Computed values

We ran HSE12s on A15 Nb3Rh and found that its volume is 16.6 Å³ per atom. Measurements on it find a volume of 16.73 Å³/atom (diffraction).
We ran r2SCAN on the (100) surface of MnN [I4/m] (11.1 Å film) (remark: doubtful) and found that its work function is 4.13 eV.
We ran r2SCAN+rVV10 on a NbNiSn(110) slab [F-43m] (10.5 Å slab) and found that its calculated band gap is 0.00 eV.
When Pb on the In site (site 2 of 2) in Ti12AgIn3 [P4/mmm] (on 1 of 6 sublattice sites) is calculated with r2SCAN, the density of states within about 0.4 eV of the Fermi level is 1.259 states/eV per atom.
We ran r2SCAN on a SrZrO3(110) slab [C2/c] (11.1 Å slab) and found that its surface energy is 1.67 J/m².
We ran SOGGA on a slab cut parallel to the (110) plane of RbK4F5 (≈11-Å-thick layer, film plane {321} in the underlying cubic frame, outermost K exchanged for Cs) and found that its electron affinity is 0.85 eV.
We ran r2SCAN on LaPbO2Cl [P21/m] and found that its mean electron effective mass is 0.71 electron masses.
When a Hf2Al(100) slab [I4/mcm] (13.5 Å slab) is calculated with PBEsol, the work function is 3.45 eV.
When W on the Cu site in CuCNS [P63mc] (on 1 of 8 sublattice sites) is calculated with PBEsol (remark: doubtful: the moment doesn't fit the electron count, so bands are partly filled on this k-mesh), the net spin moment of the cell is 0.775 μB and the largest spin moment on one atom is 0.265 μB.
When MnIr2Al4 [R-3m] is calculated with PBEsol, the volume is 14.7 Å³ per atom.
When HfMoN2 [Pnma] is calculated with HSE12s, the calculated band gap is 0.00 eV.
When a CdHg2Zn2Se5(100) slab [Imm2] (4.2 Å slab) is calculated with HSE06, the ionization potential is 5.83 eV.
When C on the N site in Mn3AuN [Pm-3m] (on 1 of 8 sublattice sites) is calculated with r2SCAN+rVV10 (remark: not the ground state), the substitution energy is 1.51 eV.
When Cs substituting for Ba in Ba3Cr2S6 [R-3c] (1 in 12) is calculated with HISS (remark: not the ground state), the calculated widest gap near the Fermi level is 1.943 eV, the net spin moment of the cell is 23 μB and the largest spin moment on one atom is 3.089 μB.
We ran AM05 on Fe on the Au site in A15 V3Au [Pm-3n] (on 1 of 8 sublattice sites) and found that its density of states within about 0.4 eV of the Fermi level is 1.347 states/eV per atom.
When a neutral missing Fe atom (next to 8 Fe) in Fe11Ge5 [Pm-3m] (32-site supercell, μ_Ge at the Ge-rich limit) is calculated with PET-OMat-S (machine-learned potential), the formation energy is 1.45 eV.